{"compound": "orthorhombic ScGdO3", "system": "(001) plane strained biaxially by -1.5%", "method": "SevenNet-0 (machine-learned potential)", "V/N [Å³ per atom]": 13, "expt.": "unstrained ScGdO3 (Pnma): volume = 12.47 Å³/atom (diffraction)"}
{"compound": "InGa3Se4", "space_group": "P3m1", "method": "PET-MAD-S 1.6+D3(BJ) (machine-learned potential)", "V/N [Å³ per atom]": 26}
{"compound": "ordered Sc0.5Al0.5N", "space_group": "#141", "method": "MACE-MPA-0 (machine-learned potential)", "V/N [Å³ per atom]": 10}
{"compound": "Pd4PtFeMn2", "space_group": "#25", "method": "MACE-MPA-0 (machine-learned potential)", "remark": "not the ground state", "V/N [Å³ per atom]": 15}
{"compound": "Re", "space_group": "#194", "system": "ε_[0001] = +3%, uniaxial", "method": "GGA-PBEsol", "V/N [Å³ per atom]": 15}
{"compound": "Ruddlesden–Popper Zr2Ba3O7", "method": "SevenNet-0 (machine-learned potential)", "V/N [Å³ per atom]": 17}
{"compound": "ordered W0.5Mo0.5", "space_group": "#65", "system": "(001) plane strained biaxially by +1%", "method": "DFT-LDA", "V/N [Å³ per atom]": 15}
{"compound": "Ti", "space_group": "Fm-3m", "method": "GFN1-xTB (tight binding)", "V/N [Å³ per atom]": 18, "expt.": "Ti (P63/mmc): volume = 17.66 Å³/atom (diffraction)"}
{"compound": "Nb2MgLi2O7", "space_group": "#139", "method": "DFT-LDA", "V/N [Å³ per atom]": 11}
{"compound": "CeNO4", "space_group": "#63", "method": "GGA-PBE", "V/N [Å³ per atom]": 17}
{"compound": "Li6SiMoO8", "space_group": "#6", "system": "(001) plane strained biaxially by +1.5%", "method": "GGA-PBE", "V/N [Å³ per atom]": 11}
{"compound": "LaAg2Mg", "space_group": "#225", "method": "PET-OMat-S (machine-learned potential)", "V/N [Å³ per atom]": 24}
{"compound": "ordered ZnSn0.5Si0.5O3", "space_group": "#146", "method": "GGA-PBE", "V/N [Å³ per atom]": 11}
{"compound": "BiSb3Te6", "space_group": "#8", "system": "(100) plane strained biaxially by +2.4%", "method": "MACE-MPA-0+D3(BJ) (machine-learned potential)", "V/N [Å³ per atom]": 33}
{"compound": "Nb2HfN3", "space_group": "#10", "method": "PET-OMat-S (machine-learned potential)", "V/N [Å³ per atom]": 11}
{"compound": "body-centered cubic Ga", "space_group": "#229", "method": "PET-OMat-S (machine-learned potential)", "V/N [Å³ per atom]": 19, "expt.": "Ga (Cmcm): volume = 18.68 Å³/atom (257 K, diffraction)"}